Computed values

| Crystal | Space group | Case | measured | Functional | Remark | Highest optical phonon frequency at Γ [cm-1] |
|---|---|---|---|---|---|---|
| TiMoCoNi | #216 | - | - | EAM (force field) | without LO-TO splitting | 276 |
| KLaHfO4 | #129 | - | - | DFT-PBEsol | without LO-TO splitting | 749 |
| Pd2AuAg | #25 | - | - | SevenNet-0 (machine-learned potential) | without LO-TO splitting | 167 |
| Bi2Te3 | - | freestanding sheet, ε_biax = +1% in plane | - | DFT-PBEsol | without LO-TO splitting | 145 |
| ordered Mg0.75Zn0.25O | #166 | uniaxial strain ε = +0.5% along [11-20] | - | rigid-ion Morse (force field) | without LO-TO splitting | 715 |
| hexagonal La2O3 | - | - | highest zone-centre phonon = 408 cm⁻¹ (single crystal, Raman spectroscopy) | PBE+D3(BJ) | without LO-TO splitting | 439 |
| HfZrO4 | P-4m2 | +1.5% biaxial strain in the (001) plane, other dimensions held | - | SevenNet-0 (machine-learned potential) | without LO-TO splitting | 601 |
| InBP2 | #160 | - | - | PBE+D3 | without LO-TO splitting | 721 |
| ScBi2FeO6 | #146 | uniaxial strain ε = -1.5% along [0001] | - | PET-OMat-S (machine-learned potential) | not the ground state; without LO-TO splitting | 636 |
| WS2 | - | freestanding sheet | - | DFT-r2SCAN | without LO-TO splitting | 438 |
| TaS2 | - | sheet, on the lattice of TaSe2 | - | DFT-PBEsol | without LO-TO splitting | 356 |
| Al2O3 | R-3 | - | Al2O3 (corundum, R-3c): highest zone-centre phonon = 751 cm⁻¹ (ceramic, Raman backscattering) | DFT-PBE | without LO-TO splitting | 713 |
| CsRbYTlCl6 | #216 | - | - | DFT-PBEsol | without LO-TO splitting | 288 |
| fluorite-type CoSi2 | #225 | - | - | DFT-r2SCAN | without LO-TO splitting | 351 |
| Al2NP | #156 | - | - | PET-OMat-S (machine-learned potential) | without LO-TO splitting | 628 |
| B2 WMo | Pm-3m | -4.5% uniaxial strain along [111], other dimensions held | - | PET-OMAD-S (machine-learned potential) | without LO-TO splitting | 223 |
| Ga3LuO6 | Cm | - | - | PBE+D3 | without LO-TO splitting | 710 |
| ordered Si0.5Ge0.5 | #51 | external pressure of 6 GPa | Si0.5Ge0.5 (diamond-type random alloy, Fd-3m): highest zone-centre phonon = 490 cm⁻¹ (film, 300 K, Raman scattering) | DFT-PBEsol | without LO-TO splitting | 519 |
| orthorhombic SiS2 | #72 | - | highest zone-centre phonon = 630 cm⁻¹ (bulk chain structure of edge-sharing tetrahedra, Raman) | r2SCAN+D4 | without LO-TO splitting | 626 |
| rhombohedral Ni3Se2 | R32 | -1% biaxial strain in the (0001) plane | - | CHGNet 0.3.0 (machine-learned potential) | without LO-TO splitting | 204 |
| cubic BP | - | - | highest zone-centre phonon = 794 cm⁻¹ (zinc blende, 300 K, Raman scattering) | PET-MAD-S 1.6+D3(BJ) (machine-learned potential) | without LO-TO splitting | 814 |
| WMoTe4 | P-6m2 | -2.25% biaxial strain in the (0001) plane | - | rev-vdW-DF2 | without LO-TO splitting | 285 |
| Sn2S2SeTe | #156 | - | - | r2SCAN+rVV10 | without LO-TO splitting | 310 |
| Ga6AlN7 | #12 | - | - | SevenNet-l3i5 (machine-learned potential) | without LO-TO splitting | 620 |
| ScPdSn | #216 | - | - | DFT (LDA) | without LO-TO splitting | 215 |
| PtRh3CuAl3 | #99 | - | - | PET-OMat-S (machine-learned potential) | without LO-TO splitting | 372 |
| La2PbSnO6 | #148 | - | - | SevenNet-0 (machine-learned potential) | without LO-TO splitting | 567 |
| Al7Mo | Pm-3 | - | - | PET-MAD-S 1.6 (machine-learned potential) | without LO-TO splitting | 524 |
| sinoite (Si2N2O) | - | uniaxial strain ε = +1% along [100] | - | PET-OMat-S (machine-learned potential) | without LO-TO splitting | 1029 |
| PdFe | #221 | - | - | DFT (LDA) | not the ground state; without LO-TO splitting | 183 |
| Nb2W2Mo3 | #160 | - | - | PET-OMat-S (machine-learned potential) | without LO-TO splitting | 213 |
| GeSiO4 | F-43m | at 5 GPa | - | DFT-PBE | without LO-TO splitting | 1185 |